Formula; Symmetry; Case; Method; Remark; Result; measured
YMg; Pm-3m; same cell size and shape as YZn; optB88-vdW; without LO-TO splitting; top optical phonon 275 cm-1; -
AlB2-type VB2; P6/mmm; at 15 GPa; DFT-PBEsol; without LO-TO splitting; top optical phonon 999 cm-1; -
InB2N2P; P3m1; -; MACE-MPA-0 (machine-learned potential); -; lowest optical phonon at the zone centre (negative if imaginary) 86.28 cm⁻¹; -
AlZrCN; R3m; -; DFT-PBEsol; -; bulk modulus 225 GPa; -
rocksalt niobium carbide; -; +0.8% (111) biaxial strain; DFT-PBEsol; -; volume 11.1 Å³/atom; unstrained NbC (Fm-3m): volume = 11.16 Å³/atom (diffraction)
cristobalite-type BPO4; I-4; at 8 GPa; DFT-PBEsol; -; "elastic constant C33 207.0 GPa; elastic constant C44 86.08 GPa; Poisson's ratio (Hill average) 0.195; longitudinal speed of sound in a polycrystal 7.546 km/s; transverse speed of sound in a polycrystal 4.646 km/s; elastic Debye temperature 722.7 K"; -
IrPd; P4/mmm; -; DFT-PBEsol; -; "density of states within about 0.4 eV of the Fermi level 1.289 states/eV per atom; shear modulus (Hill average) 133.4 GPa; Young's modulus (Hill average) 347.6 GPa; highest zone-centre vibration of the computed cell 237.8 cm⁻¹; energy of mixing from Pd and Ir in the Fm-3m structure 171.3 meV/atom; Poisson's ratio (Hill average) 0.303"; -
AlN (aluminum nitride); -; +2% biaxial strain in (0001), no Poisson relaxation; DFT-PBE; -; mean electron mass 0.28 m_e; -
AlB2P3; Imm2; -; PET-OMAD-S (machine-learned potential); -; volume 14.1 Å³/atom; -
ε-hafnium dihydride; -; -; DFT-PBEsol; without LO-TO splitting; top optical phonon 1383 cm-1; -
rutile osmium dioxide; -; pressurized to 10 GPa; DFT-PBEsol; -; change in volume -3.040 %; -
TaAu3; Fm-3m; -; PET-OMAD-S (machine-learned potential); -; volume 16.9 Å³/atom; -